SrLa3Co2O8 in Cm / PBE+U / density: 6.57 g cm⁻³
BaMgS₂ in I4̄2d / HSEsol / ΔEf: -1.86 eV per atom
Ca₃VN₃ in Cmcm / DFT (r2SCAN) / volume per atom: 15.8 Å³ per atom [expt.: volume 16.04 Å³/atom (diffraction)]
Tl₄U₃O₁₁ in C2/m / DFT (r2SCAN) / B0: 41 GPa
NiMn₁₂Cl₂₆ in P3̄ / r²SCAN+U / ΔEf: -1.57 eV per atom
CsCrO₃Cl in Pnma / DFT (r2SCAN) / calculated lowest direct bandgap: 3.12 eV
LiGaSeS in Pna2₁ / hybrid DFT (HSE06) / calculated Eg: 3.70 eV
ScCrP in Pnma / DFT (r2SCAN) / ΔEf: -1.00 eV per atom
SrHf(BO₃)₂ in R3̄ / G0W0 with the Bethe-Salpeter equation (from r²SCAN) / energy of the lowest-lying direct excitonic state at the G₀W₀+BSE level: 7.06 eV / calculated binding energy of the exciton associated with the optical gap: 1.19 eV
Sr₂I₃ in P6₃mc / r²SCAN+rVV10 / magnetic moment per atom: 0.00 μB/atom
Na₂CoMnO₄ in Imma / PBE, unrelaxed / avg. AM spin splitting (DFT-PBE): 0.077 eV / PBE maximum altermagnetic splitting ΔE_max: 0.40 eV / maximum spin polarization of the current over all directions (PBE): 26 % / largest PBE site magnetic moment: 3.11 μB
cubic K₂ReBr₆, transition: Néel / r²SCAN+rVV10 fit to orders, mean field / molecular-field Néel point (fit to ordered spin states): 42 K